Computed values

We ran PBE on Ba2SeO (space group P4/mmm) and found that its V/N is 30.4 Å^3/atom.
We ran SevenNet-l3i5 (machine-learned potential) on ZnSe and found that its V/N is 23.6 Å^3/atom. In the lab, it shows a volume of 22.76 Å³/atom (diffraction).
When zinc-blende CdS (biaxially strained by -3.6% in the (001) plane) is calculated with PET-MAD-S 1.6 (machine-learned potential), the V/N is 24.8 Å^3/atom. Experimentally, unstrained CdS (F-43m) has a volume of 24.81 Å³/atom (diffraction).
When zinc-blende SiGe (P = 2 GPa) is calculated with Tersoff (force field), the V/N is 20.8 Å^3/atom.
When Pd (biaxially strained by +0.75% in the (001) plane) is calculated with MEAM (force field), the V/N is 14.8 Å^3/atom. Experimentally, unstrained Pd (Fm-3m) has a volume of 14.71 Å³/atom (diffraction).
When C15 ZrMo2 (space group Fd-3m) (biaxially strained by -2.4% in the (001) plane) is calculated with PET-OMat-S (machine-learned potential), the V/N is 18.0 Å^3/atom. As measured, unstrained ZrMo2 (Fd-3m) has a volume of 17.92 Å³/atom (diffraction).
We ran r2SCAN+rVV10 on BN (space group P-6m2) and found that its V/N is 8.7 Å^3/atom. In experiments on BN (F-43m), the volume is 5.91 Å³/atom (diffraction).
When Y4PS3 (space group Pm-3m) is calculated with PBEsol, the V/N is 20.7 Å^3/atom.
We ran PET-OMAD-S (machine-learned potential) on matlockite-type SrFBr and found that its V/N is 21.2 Å^3/atom.
When InScN2 (space group R3m) is calculated with LDA, the V/N is 14.5 Å^3/atom.
We ran AM05 on hcp Hf (space group P63/mmc) (biaxially strained by +2% in the (0001) plane) and found that its V/N is 22.1 Å^3/atom. Measurements on unstrained Hf (P63/mmc) find a volume of 22.38 Å³/atom (diffraction).
We ran vdW-DF-cx on Li4HI3 (space group Pm-3m) and found that its V/N is 24.5 Å^3/atom.
We ran r²SCAN on Nb2WCN2 (space group P3m1) and found that its V/N is 10.8 Å^3/atom.
When delafossite CuRhO2 (space group R-3m) is calculated with PBEsol, the V/N is 11.5 Å^3/atom. In the lab, CuRhO2 (R-3m) shows a volume of 11.71 Å³/atom (diffraction).
We ran PBE+SOC on rock-salt ScN (space group Fm-3m) and found that its V/N is 11.5 Å^3/atom. In the lab, it shows a volume of 10.94 Å³/atom (diffraction).
When half-Heusler LiZnN (P = 5 GPa) is calculated with r²SCAN, the V/N is 9.3 Å^3/atom. Measurements on LiZnN (F-43m) at ambient pressure find a volume of 9.67 Å³/atom (diffraction).